## NiPt2Co2 (space group Imm2), (001) biaxial strain, ε = -0.75%
DFT-PBEsol results
longest distance from Ni to its first shell of neighbours: 2.983 Å
strain normal to the (001) plane: 0.833 %

## Rb3ErV2O8 (space group P-3m1)
DFT-r2SCAN results
remark: not the ground state
largest spin moment on one atom: 2.928 μB

## Ga2AlAg3S6 (space group P31c)
HSEsol results
computed band gap: 2.00 eV

## Co3MnSc2 (space group Cmmm)
DFT-r2SCAN results
remark: doubtful: it includes the strain energy of another functional's geometry
formation energy: -0.23 eV/atom

## Au5Fe3 (space group Cmmm)
PET-OMat-S (machine-learned potential) results
formation energy: 0.14 eV/atom

## SiC (space group P-4m2)
GFN1-xTB (tight binding) results
volume: 11.3 Å³/atom
measured: SiC (R3m): volume 10.36 Å³/atom (diffraction)

## Ni5CaSe6 (space group C2/m)
PET-OMat-S (machine-learned potential) results
bulk modulus: 72 GPa

## InCoFe (space group I4mm)
RPA@PBEsol results
remark: doubtful: it includes the strain energy of another functional's geometry
formation energy: 0.07 eV/atom